Task: estimate the PBE+rVV10L result for wurtzite GaN (P63mc) (-1% uniaxial strain along [0001]).
Answer: volume 11.6 Å³ per atom
In experiments on unstrained GaN (P63mc), the volume is 11.52 Å³/atom (diffraction).

Q: What does PBE give for WC-type TaC (P-6m2)?
A: The volume is 11.6 Å³ per atom.
When TaC (Fm-3m) is measured, the volume is 11.04 Å³/atom (diffraction).

Task: estimate the PET-OMAD-S (machine-learned potential) result for FeSeS (Pmn2<sub>1</sub>).
Answer: volume 14.4 Å³ per atom

Task: estimate the LDA result for ordered Al<sub>0.5</sub>Ga<sub>0.5</sub>P (P-4m2).
Answer: volume 19.8 Å³ per atom

Task: estimate the PBE result for RuAgCu2 (P3m1).
Answer: volume 14.0 Å³ per atom

Task: estimate the PET-OMAD-S (machine-learned potential) result for Nb<sub>3</sub>W (Fm-3m).
Answer: volume 17.0 Å³ per atom

Task: estimate the PBEsol result for cubic AlAs (+2% biaxial strain in the (111) plane).
Answer: volume 23.6 Å³ per atom
Experiment gives unstrained AlAs (F-43m) a volume of 22.67 Å³/atom (diffraction).

Task: estimate the AM05 result for wurtzite ZnS (P63mc).
Answer: volume 19.3 Å³ per atom
When it is measured, the volume is 19.81 Å³/atom (diffraction).